Calculated properties

- ZnSiN2 (space group P3m1, #156), biaxial ε_∥ = +0.75%, (0001) plane: PET-OMat-S (machine-learned potential) energy relative to the unstrained cell 1.364 meV/atom, mean in-plane stress, positive in tension 2.678 GPa
- MgI2, two-dimensional (2D) nanosheet: hybrid DFT (HSE06) electron affinity 2.42 eV
- La2ScTa (space group Pmm2, #25): MACE-MPA-0 (machine-learned potential) (remark: without LO-TO splitting) top optical phonon 91 cm⁻¹
- Rb2TaNbO6 (space group P4/mmm), on the lattice of K2TaNbO6: PBE0@PBE calculated smallest direct gap 4.591 eV
- InAuO (space group Cmme), at 9 GPa: DFT (PBEsol) volume 16.9 Å³ per atom
- ZrO2 (space group P42/nmc): LDA+U (remark: doubtful) hole mass (harmonic mean over directions) 1.507 m_e
- HfTaC2 (space group R-3m): DFT (PBE) (remark: doubtful: it includes the strain energy of another functional's geometry) energy of formation -0.85 eV per atom
- CoCu2Al (space group R-3m, #166): DFT (PBEsol) energy of formation 0.07 eV per atom
- Li2YInO4 (space group I-4m2): SevenNet-l3i5 (machine-learned potential) lowest optical phonon at the zone centre (negative if imaginary) -57.90 cm⁻¹
- ZnGeI6, two-dimensional (2D) nanosheet: DFT (PBE) mean distance to the nearest neighbour 2.801 Å, height between the outermost atoms 3.265 Å, lattice constant a 7.130 Å, mean distance from the I site to its 2 nearest neighbours 2.822 Å
- Ba3TiV2O9 (space group P-3m1): DFT (r2SCAN) net moment 0.13 μB per atom
- ordered Ge0.125Si0.875C (space group P3m1, #156): DFT (PBEsol) mean electron mass 0.34 electron masses
- CsCl-type RuGa: WC density of states within about 0.2 eV of the Fermi level 0.898 states/eV per atom, mean Fermi velocity 4.822 10⁵ m/s
- MgPb2Se2Te (space group Imm2, #44), biaxial ε_∥ = +1.5%, (010) plane: DFT (PBEsol) energy relative to the unstrained cell 5.202 meV/atom, mean in-plane stress, positive in tension 1.951 GPa
- Al2S3 (space group Cc, #9): GW (G0W0 from PBE) calculated band gap 4.31 eV [observed: Al2S3 (wurtzite): band gap = 4.1 eV (298 K)]
- B2SbAs (space group P-4m2): DFT (PBEsol) bulk modulus 120 GPa
- BaPbHfZrO6 (space group I-4): DFT (PBEsol) energy of formation -2.97 eV per atom
- ZrSi2C2Sn (space group Imm2, #44): DFT (PBE) density 5.056 g/cm³, mean distance to the nearest neighbour 2.089 Å, lattice constant a 3.088 Å, lattice constant b 3.178 Å, lattice constant c 19.42 Å, mean distance from the Zr site to its 2 nearest neighbours 2.834 Å
- hcp Co (space group P63/mmc, #194): DFT (r2SCAN) density of states within about 0.2 eV of the Fermi level 0.806 states/eV per atom, mean Fermi velocity 3.876 10⁵ m/s, spin polarisation near the Fermi level -69.95 %, largest spin moment on one atom 1.755 μB [observed: ordered moment = 1.72 μB (for Co, 0 K, neutron diffraction)]
- TaNb2C3 (space group P-3m1, #164): DFT (LDA) density of states within about 0.2 eV of the Fermi level 0.344 states/eV per atom
- WS2 (space group P63/mmc, #194): DFT (LDA) energy of formation -1.04 eV per atom [observed: formation enthalpy = -0.8962 eV/atom (thermochemical tables)]
- Hf3ZrO8 (space group P-42m), -1% uniaxial strain along [001]: HSE06@PBE calculated band gap 6.35 eV
- ordered Ta0.5Nb2.5CN2 (space group C2/m, #12), biaxial ε_∥ = -1.6%, (010) plane: DFT (r2SCAN) longest distance from C to its first shell of neighbours 2.182 Å, strain normal to the (010) plane 1.215 %
- GdErV2O8 (space group I-4m2, #119), +3.6% [110]/[001] shear strain: DFT (PBE) mean distance to the nearest neighbour 1.820 Å, shortest distance from O to its first shell of neighbours 1.711 Å, longest distance from O to its first shell of neighbours 1.726 Å
- ZrMoN2 (space group R-3m, #166): PET-OMAD-S (machine-learned potential) bulk modulus 282 GPa
- BaSrZr2O6 (space group P4/mmm), -2.4% biaxial strain in the (110) plane: MACE-MPA-0+D3(BJ) (machine-learned potential) energy relative to the unstrained cell 16.90 meV/atom, mean in-plane stress, positive in tension -7.891 GPa
- PbCuOF (space group P4/nmm): SevenNet-0 (machine-learned potential) energy of formation -1.05 eV per atom
- half-Heusler TiPtSn (space group F-43m), +3% biaxial strain in the (001) plane: DFT (r2SCAN) volume 20.3 Å³ per atom [observed: unstrained TiPtSn (F-43m): volume = 19.48 Å³/atom (diffraction)]
- cubic spinel MgV2O4: CHGNet 0.3.0 (machine-learned potential) (remark: not the ground state) longitudinal speed of sound in a polycrystal 5.716 km/s, transverse speed of sound in a polycrystal 2.219 km/s, elastic Debye temperature 334.1 K
- L10 NiAu, magnetic ordering: ferromagnetic: r2SCAN+rVV10 largest spin moment on one atom 0.527 μB
- Ru2Mo (space group P-3m1, #164): PET-OMAD-S (machine-learned potential) volume 14.2 Å³ per atom
- ordered Sn0.4Ge0.3Si0.3 (space group Imm2, #44), -0.75% axial strain in the [001] direction: DFT (PBE) longest distance from Si to its first shell of neighbours 2.622 Å, mean transverse strain 0.229 %